First-principles data

According to r2SCAN meta-GGA, Ca2Au2Cu3 (space group C2/m) (-1.2% uniaxial strain along [001]) has a volume of 18.8 Å³ per atom.

At the DFT (PBEsol) level, Li6PO5I (space group F-43m) (+3% biaxial strain in the (001) plane) shows a volume of 11.8 Å³ per atom.

According to MACE-MPA-0 (machine-learned potential), Mg₃Sn₂Se₂Te₃ (space group C2/m, monoclinic) has a volume of 27.0 Å³ per atom.

At the r2SCAN meta-GGA level, GaBiO₂ (space group C2/m, monoclinic) shows a volume of 14.5 Å³ per atom.

At the rVV10 level, C₆H₆In₂I₂Se₄ (space group P1̄, triclinic) (pressure: 1 GPa) shows a volume of 18.2 Å³ per atom.

At the r2SCAN+D3(BJ)-ATM level, Y₃ScO₆ (space group R3, rhombohedral) shows a volume of 13.7 Å³ per atom.

At the SevenNet-l3i5 (machine-learned potential) level, RbKOsO2F4 (space group Cm) (at 16 GPa) shows a volume of 12.5 Å³ per atom.

According to BEEF-vdW, TaMnSe₅ (space group P2₁/m, monoclinic) (ferromagnetic order) has a volume of 23.7 Å³ per atom.

At the r2SCAN meta-GGA level, Mn3Pd5 (space group P4/mmm) (no spin) shows a volume of 13.3 Å³ per atom.

At the DFT (PBEsol) level, LiNbIrAl (space group P4₂22, tetragonal) shows a volume of 14.6 Å³ per atom.

According to SevenNet-0 (machine-learned potential), MgScNO (space group Pbcm) has a volume of 12.5 Å³ per atom.

At the DFT (PBEsol) level, VFe₅Al₂ (space group R3̄m, rhombohedral) (remark: doubtful) shows a volume of 11.1 Å³ per atom.

According to r2SCAN meta-GGA, InAl₄PAs₄ (space group Imm2, orthorhombic) has a volume of 23.4 Å³ per atom.

According to r2SCAN meta-GGA, Y2HfTaZn12 (space group P-6m2) has a volume of 16.5 Å³ per atom.

According to HSE06 hybrid DFT, In₂GaAs₃ (space group P4̄m2, tetragonal) has a volume of 26.6 Å³ per atom.

At the SG4 level, YGaSnSi (space group P4/mmm, tetragonal) ((110) biaxial strain, ε = +2%) shows a volume of 20.9 Å³ per atom.

According to HSE06 hybrid DFT, ordered Al₀.₇₅Ga₀.₂₅O (space group C2, monoclinic) has a volume of 12.8 Å³ per atom.

At the r2SCAN+rVV10 level, C₆H₁₄Cl₄CoN₂ (space group P2₁/c, monoclinic) shows a volume of 10.4 Å³ per atom. Experiment gives it a volume of 10.79 Å³/atom (120 K, diffraction).

According to HSE06 hybrid DFT, Ag₂ScInS₄ (space group P222₁, orthorhombic) has a volume of 24.6 Å³ per atom.

At the DFT (PBEsol) level, TiTcNiAl (space group F4̄3m, cubic) shows a volume of 13.2 Å³ per atom.

According to DFT-LDA, Hf2Ti2BiSb (space group I4mm) has a volume of 19.7 Å³ per atom.

At the vdW-DF-C09 level, TaPCl (space group Cm, monoclinic) ((001) biaxial strain, ε = +1%) shows a volume of 18.8 Å³ per atom.

According to SevenNet-l3i5 (machine-learned potential), Pb2Mg2SSe3 (space group P4mm) (at 4.5 GPa) has a volume of 23.3 Å³ per atom.

According to HSE06+D3, C₃H₅N₉ (space group P1̄, triclinic) ((001) biaxial strain, ε = +1.5%) has a volume of 10.0 Å³ per atom. When unstrained C3H5N9 (P-1) is measured, the volume is 9.92 Å³/atom (150 K, diffraction).

According to DFT-LDA, VAs2 (space group I4/mmm) has a volume of 14.6 Å³ per atom.

At the PET-OMat-S (machine-learned potential) level, SrNiSn3 (space group I4mm) shows a volume of 25.1 Å³ per atom. As measured, it has a volume of 24.44 Å³/atom (diffraction).

At the PET-OMat-S (machine-learned potential) level, Sb₂InSe₄Cl (space group C2/m, monoclinic) (remark: doubtful: it relaxed to a cell whose proportions differ from the given one's by over 8%) shows a volume of 28.3 Å³ per atom.

At the rev-vdW-DF2 level, Ga4TeS3 (space group C2/m) (P1 order with 50% unlike pairs) shows a volume of 24.3 Å³ per atom.

At the EAM (force field) level, Fe₂Co₂Al₇ (space group C2/m, monoclinic) shows a volume of 15.1 Å³ per atom.

According to PET-MAD-S 1.6 (machine-learned potential), ZnGeO₃ ilmenite ((112̄0) biaxial strain, ε = -2.25%) has a volume of 9.6 Å³ per atom.

At the BEEF-vdW level, Cu₄Ga (space group I4̄2m, tetragonal) shows a volume of 14.7 Å³ per atom.

According to EAM (force field), FePd₂ (space group Pnma, orthorhombic) has a volume of 13.8 Å³ per atom.